{"compound": "GeSi2C3", "space_group": "P3m1", "method": "LDA", "DOS within ~0.2 eV of EF [states/eV per atom]": 0.254}
{"compound": "Pt5Ni4", "space_group": "C2/m", "method": "PET-OMat-S (machine-learned potential)", "V/N [A^3/atom]": 13.6}
{"compound": "RuAl2B2", "space_group": "P4/mbm, no. 127", "method": "MGGAC", "DOS within ~0.2 eV of EF [states/eV per atom]": 0.187}
{"compound": "Ni2AgSn2", "space_group": "P3m1", "method": "PET-OMat-S (machine-learned potential)", "remark": "without LO-TO splitting", "highest phonon wavenumber at q = 0 (without LO–TO splitting) [cm⁻¹]": 230}
{"compound": "hexagonal FeGe", "method": "HSE06", "polycrystalline transverse sound velocity [km/s]": 2.980, "Debye temperature from elastic constants [K]": 392.8, "observed": "FeGe (cubic B20, P213): Debye temperature 390 K (single crystal, calorimetric, low-temperature specific heat)"}
{"compound": "CdSnO2", "space_group": "Pmm2, no. 25", "system": "at 8 gigapascals", "method": "HISS", "average electron effective mass [mₑ]": 0.28}
{"compound": "CaGaAlSe2TeS", "space_group": "P1, no. 1", "method": "r2SCAN", "reciprocal of the direction-averaged inverse hole effective mass [mₑ]": 1.283}
{"compound": "V2B", "space_group": "I4/mcm", "system": "at 20 GPa", "method": "r2SCAN", "relative volume change [%]": -6.625}
{"compound": "NbW3Se7Te", "space_group": "P3m1, no. 156", "system": "uniaxial strain ε = -1.5% along [1-100]", "method": "GFN1-xTB (tight binding)", "DOS within ~0.4 eV of EF [states/eV per atom]": 0.374}
{"compound": "In4GaB2N7", "space_group": "Imm2, no. 44", "method": "r2SCAN", "crystallographic density Dx [g/cm3]": 6.531, "mean distance to the closest neighbouring atom [Å]": 1.859, "a [Å]": 3.199, "length of lattice vector b [Å]": 22.95, "lattice parameter c [Å]": 4.492, "mean first-shell distance ⟨R⟩ for the N site [Å]": 1.936}
{"compound": "ZnSiN2", "space_group": "R3m, no. 160", "method": "PET-MAD-S 1.6 (machine-learned potential)", "single-crystal elastic constant C44 [GPa]": 83.46, "Poisson's ratio from the Hill-averaged bulk and shear moduli": 0.274, "polycrystalline longitudinal elastic wave velocity vl [km/s]": 8.120, "polycrystalline transverse sound velocity [km/s]": 4.530, "Debye temperature from elastic constants [K]": 687.1}
{"compound": "AuCu", "space_group": "Pm-3m, no. 221", "system": "(001)-plane biaxial strain: -1.2%", "method": "PBEsol", "remark": "doubtful: the k-mesh, or the interpolation on it, may be too coarse", "strain energy per atom [meV atom⁻¹]": -1.311}
{"compound": "CeGd2In3", "space_group": "P4/mmm, no. 123", "method": "PBEsol", "formation enthalpy [eV atom⁻¹]": -0.49}
{"compound": "Fe2IrAl3", "space_group": "P4/mmm, no. 123", "method": "PET-OMat-S (machine-learned potential)", "V/N [A^3/atom]": 12.5}
{"compound": "In2AlBP4", "space_group": "Amm2, no. 38", "method": "PET-MAD-S 1.6 (machine-learned potential)", "V/N [A^3/atom]": 20.4}
{"compound": "Mo2Co3Al", "space_group": "Cmmm", "method": "r2SCAN", "DOS within ~0.2 eV of EF [states/eV per atom]": 0.701}
{"compound": "Co2Se3", "space_group": "P2_1/m, no. 11", "system": "uniaxial strain ε = +0.5% along [001]", "method": "r2SCAN", "V/N [A^3/atom]": 17.3}
{"compound": "MoFeGa", "space_group": "Imm2, no. 44", "system": "magnetic ordering: UUD", "method": "HSE06", "remark": "doubtful: it relaxed to a cell whose proportions differ from the given one's by over 8%", "net magnetic moment μ [μB/atom]": 0.23}
{"compound": "YLu2As3", "space_group": "I4/mmm, no. 139", "method": "MS-B86bl", "DOS within ~0.2 eV of EF [states/eV per atom]": 0.095}
{"compound": "HfTiRh6", "space_group": "P4/mmm, no. 123", "system": "(001)-plane biaxial strain: -2.4%", "method": "r2SCAN", "(001) out-of-plane strain [%]": 2.536}
{"compound": "Hg2BeTe3", "space_group": "I4/mmm, no. 139", "method": "HSE06", "remark": "without LO-TO splitting", "highest phonon wavenumber at q = 0 (without LO–TO splitting) [cm⁻¹]": 236}
{"compound": "HfSiC2", "space_group": "P6_3mc, no. 186", "method": "PET-OMAD-S (machine-learned potential)", "single-crystal elastic constant C44 [GPa]": 34.95, "Poisson's ratio from the Hill-averaged bulk and shear moduli": 0.345, "polycrystalline longitudinal elastic wave velocity vl [km/s]": 5.782, "polycrystalline transverse sound velocity [km/s]": 2.814, "Debye temperature from elastic constants [K]": 399.9}
{"compound": "Pb7SnTe8", "space_group": "Fm-3m", "method": "PBEsol", "V/N [A^3/atom]": 32.9}
{"compound": "WNi7", "space_group": "P-6m2, no. 187", "method": "MACE-MPA-0 (machine-learned potential)", "single-crystal elastic constant C44 [GPa]": 71.06, "Poisson's ratio from the Hill-averaged bulk and shear moduli": 0.327, "polycrystalline longitudinal elastic wave velocity vl [km/s]": 5.633, "polycrystalline transverse sound velocity [km/s]": 2.858, "Debye temperature from elastic constants [K]": 423.1}